DFT results

Cu2O5Y2 in P4_2/m / r²SCAN / bulk modulus: 161 GPa
CoHf2Zr in Cmc2_1, under uniaxial strain of -2.4% in the [100] direction / r²SCAN / lattice constant a: 3.120 Å / lattice constant b: 10.78 Å / lattice constant c: 9.104 Å / density: 11.00 g/cm³ / mean distance to the nearest neighbour: 2.560 Å / shortest distance from Zr to its first shell of neighbours: 2.559 Å
CK2P2 in C2/m / MACE-MPA-0 (machine-learned potential) / volume: 27.9 Å³ per atom
NiTaNb2W4 in C2/m, -3% biaxial strain in the (001) plane, other dimensions held / r²SCAN / density of states within about 0.2 eV of the Fermi level: 0.714 states/eV per atom / energy relative to the unstrained cell: 55.59 meV/atom / mean in-plane stress, positive in tension: -19.54 GPa
Al2GaP3 in P3m1, under uniaxial strain of +0.8% in the [0001] direction / HSE06 / calculated band gap: 2.28 eV
C20H16Br2 in P-1, at a pressure of 4.5 GPa / r²SCAN+D3(BJ) (remark: doubtful) / hole mass (harmonic mean over directions): 2.067 m_e
Al2GaPd3Zr3 in Amm2, Amm2 ordering, 33% unlike pairs / SCAN / density of states within about 0.4 eV of the Fermi level: 0.430 states/eV per atom
Ca3CoO in Pm-3m, parallel spins / HISS / calculated band gap: 0.00 eV
Ba3ScMn2O9 in P-3m1 / r²SCAN (remark: not the ground state) / net moment: 0.47 μB per atom
FeGa2MnNi4 in P4/mmm / LDA / lowest optical phonon at the zone centre (negative if imaginary): 149.7 cm⁻¹
BaAlSiF in P4/nmm / rSCAN (remark: doubtful: it includes the strain energy of another functional's geometry) / energy of formation: -1.80 eV per atom
FeNaO2 in P2/c / HSE06 / largest spin moment on one atom: 4.154 μB [experimental value: FeNaO2 (β, Pna21): ordered moment = 4.2 μB (for Fe, 290 K)]
F4O2TeTl2 in I4/m / GGA-PBEsol / volume: 17.7 Å³ per atom
As3GaIn2 in C2/m, under biaxial strain of -1% in the (001) plane / HSE06 / density of states within about 0.4 eV of the Fermi level: 0.253 states/eV per atom
Cd2Ni3Pt3 in Pmmm / r²SCAN / energy of formation: -0.10 eV per atom
Mo5Ta2 in C2/m / LDA (remark: doubtful: it includes the strain energy of another functional's geometry) / energy of formation: -0.12 eV per atom
Co3CuN in Pm-3m / vdW-DF-C09 / density of states within about 0.2 eV of the Fermi level: 1.472 states/eV per atom / spin polarisation near the Fermi level: -52.66 % / shear modulus (Hill average): 103.9 GPa / Young's modulus (Hill average): 270.3 GPa / elastic constant C11: 416.6 GPa / elastic constant C12: 131.0 GPa
HfMo6N8Zr in Fmmm / SevenNet-0 (machine-learned potential) / energy of formation: -0.64 eV per atom
Co2O4PdSi in Fmm2 / r²SCANh / net moment: 0.75 μB per atom
HfS2Se2Ti in P-3m1, under biaxial strain of +0.5% in the (0001) plane / r²SCAN+D3(BJ) / volume: 22.1 Å³ per atom
Ga2Sc2Se3Te3 in P2/m / rVV10 (remark: without LO-TO splitting) / top optical phonon: 270 cm⁻¹
NbSeTa in P4mm, keeping the TaNbS lattice / N12-SX / calculated band gap: 0.00 eV
As3In7P4 in R3m, R3m ordering, 43% unlike pairs / GW (G₀W₀@r²SCAN) / calculated smallest direct gap: 0.757 eV
BaNiP2V in I-4m2, under biaxial strain of -2% in the (001) plane / SCAN / density of states within about 0.2 eV of the Fermi level: 0.360 states/eV per atom / spin polarisation near the Fermi level: 49.19 % / largest spin moment on one atom: 1.208 μB
scheelite-type AsGdO4 / GGA-PBEsol / calculated band gap: 3.26 eV
Cu2S2SnTe in Imm2 / HSE06 / energy of formation: -0.35 eV per atom
C5H4N2O3S2 in P-1, -3.6% biaxial strain in the (001) plane / HSE06+D3(BJ) / calculated band gap: 3.03 eV
BiIn2N in P3m1 / LDA / calculated band gap: 0.00 eV
SrIr2In9 in P6/mmm, -1.2% biaxial strain in the (11-20) plane / GGA-PBEsol / volume: 23.6 Å³ per atom
BaFe2O6Sn in P4/mmm / GGA-PBEsol (remark: doubtful) / density of states within about 0.2 eV of the Fermi level: 0.404 states/eV per atom
Fe2N3NaSr2 in C2/c, under uniaxial strain of -1.5% in the [100] direction / PBEsol+DMFT / calculated band gap: 0.00 eV
Ga2Te5 in I4/m, under uniaxial strain of +3% in the [100] direction / HSE06 / calculated band gap: 1.67 eV [experimental value: Ga2Te5 (I4/m): smallest direct gap = 1.36 eV (film, optical absorption corrected for scattering)]